Computed values

Li2MgGeO4 [C2/m] | PBEsol, of the electrons alone, at long wavelengths | refractive index (RI): 1.902 | n_max − n_min: 0.062
LiGaH4 [P21/c] | r2SCAN+rVV10 | V/N: 8.6 Å^3/atom
triclinic Al3BS6 [P1, triclinic] | HSE06 | theoretical electronic band gap: 3.91 eV
tetragonal barium zinc aluminum silicide BaZnAl2Si [I4mm, tetragonal] | r2SCAN | V/N: 21.5 Å^3/atom
BiI2Br [C2/m] | r2SCAN+rVV10 | E_form: -0.58 eV per atom
trigonal Lu2PI2 [P-3m1, trigonal] | r2SCAN+rVV10 | V/N: 28.6 Å^3/atom
tetragonal CaSbO2I [I4mm, tetragonal] | r2SCAN+rVV10 | V/N: 20.1 Å^3/atom
Ti2O [Pnnm] | phonons alone in r2SCAN, at 300 K | mean free path of conduction electrons at 300 K with the r2SCAN meta-GGA: 9.6 nm
orthorhombic AlCdSiAs3 [C222_1, orthorhombic] | r2SCAN+rVV10 | E_form: -0.31 eV per atom
rhombohedral sodium indium iodide NaInI2 [R-3m, rhombohedral] | r2SCAN+rVV10 | mass density: 4.40 g/cm^3 | energy relative to competing phases: 44 meV/atom | cohesion energy: 2.62 eV per atom
Sr2C7P [P-1] | r2SCAN | V/N: 15.5 Å^3/atom
orthorhombic lithium calcium arsenide LiCaAs [Pnma, orthorhombic] | HSE06 | theoretical electronic band gap: 1.83 eV
orthorhombic barium gold phosphide BaAu2P4 [Fddd, orthorhombic], temperature: 300 | Boltzmann equation in PET-MAD, on a structure that the potential relaxed and DFT didn't | relative weight of the Wigner coherence term in κ_lat at 300 K (BTE with an ML interatomic potential): 13 % | relative weight of the four-phonon channel in the scattering of phonons that carry heat, from MLIP-based Boltzmann transport at 300 K: 14 % | κ-weighted median phonon MFP (MLIP, BTE, 300 K): 6.2 nm
cubic magnesium gallium chloride MgGaCl3 [Pm-3m, cubic], gap: G0W0 | the Bethe-Salpeter equation (on r2SCAN's bands, from G0W0's gap) | theoretical first bright exciton energy (based on the G0W0 gap): 5.81 eV
NbOI3 [C2] | r2SCAN+rVV10 | theoretical min. direct gap: 1.04 eV
orthorhombic NaBF4 | r2SCAN | mass density: 2.62 g/cm^3 | energy relative to competing phases: -196 meV/atom | cohesion energy: 4.98 eV per atom; vs experiment: density = 2.47 g/cm³ (orthorhombic)
rhombohedral lead bismuth oxide PbBi2O4 [R-3m, rhombohedral] | PBE | magnetization M: 0.00 μB per atom
monoclinic InCuGe2P4 [Pc, monoclinic] | r2SCAN | V/N: 20.6 Å^3/atom
orthorhombic IrSbS [Pca2_1, orthorhombic] | r2SCAN+rVV10 | theoretical electronic band gap: 1.25 eV
corundum-type Ga2O3 | r2SCAN | static dielectric constant κ: 14.2; vs experiment: Ga2O3 (alpha, corundum, R-3c): static permittivity = 18.01 (film, along c, 300 K, infrared ellipsometry with LST relation)
trigonal gallium zirconium sulfide GaZrS3 [P3m1, trigonal], temperature: 300 | r2SCAN+rVV10 | κ_lat along the highest-conductivity axis (T = 300 K, r2SCAN+rVV10): 20.5 W m-1 K-1 | lattice contribution to the thermal conductivity at 300 K (directional average, single isotope per element, r2SCAN + BTE): 14.59 W m-1 K-1 | 4ph scattering rate Γ_4ph normalised by the total rate for heat-carrying modes at 300 K (BTE with r2SCAN force constants): 8 % | phonon mean-free-path at a normalised accumulated thermal conductivity of 0.5 at 300 K (Peierls–Boltzmann equation, r²SCAN): 71.8 nm
tetragonal hafnium rhenium oxide HfRe2O9 [P-4m2, tetragonal] | r2SCAN | optical permittivity ε_opt: 3.09 | lowest optical phonon frequency at Γ: -29 cm-1 | ω_max(Γ) with LO–TO splitting: 1051 cm-1
tetragonal barium beryllium phosphide BaBe2P2 [I4/mmm, tetragonal], temperature: 600 | scattering in proportion to the density of states in r2SCAN with spin-orbit coupling | thermoelectric power of the undoped compound at 600 K, with relaxation time inversely proportional to the density of states: -65 uV/K
VO(OH)2 [Ima2] | r2SCAN+D4 | max. atomic moment: 0.69 μ_B | saturation magnetization: 0.00 T | energy advantage of parallel spin alignment over the best alternative arrangement: -9 meV per magnetic atom
Hf3CS2 [R-3m] | r2SCAN | E_form: -1.51 eV per atom
rhombohedral CaCO3 [R32, rhombohedral] | r2SCAN | optical permittivity ε_opt: 2.60 | lowest optical phonon frequency at Γ: 93 cm-1 | ω_max(Γ) with LO–TO splitting: 1559 cm-1 | average polar-mode frequency ⟨ω⟩: 153 cm-1; vs experiment: CaCO3 (R-3c): electronic permittivity = 2.17 (along c, infrared reflectance)
Y2POF [P-3m1] | HSE06 | theoretical min. direct gap: 3.08 eV
tetragonal barium hydride BaH2 [P4_2/mnm, tetragonal] | r2SCAN+rVV10 | V/N: 24.7 Å^3/atom; vs experiment: BaH2 (Pnma): volume = 18.54 Å³/atom (diffraction)
monoclinic tungsten selenide WSe4 [Cm, monoclinic] | r2SCAN+D4 | E_form: -0.32 eV per atom
cubic TlBH4 [F-43m, cubic] | r2SCAN+rVV10 | mass density: 4.82 g/cm^3 | energy relative to competing phases: 14 meV/atom | cohesion energy: 3.06 eV per atom
monoclinic BiTeO3F [P2_1, monoclinic] | r2SCAN+D4 | V/N: 15.3 Å^3/atom
rhombohedral erbium bismuth oxide ErBiO3 [R3c, rhombohedral] | r2SCAN | optical permittivity ε_opt: 4.92 | lowest optical phonon frequency at Γ: 74 cm-1 | ω_max(Γ) with LO–TO splitting: 631 cm-1 | average polar-mode frequency ⟨ω⟩: 134 cm-1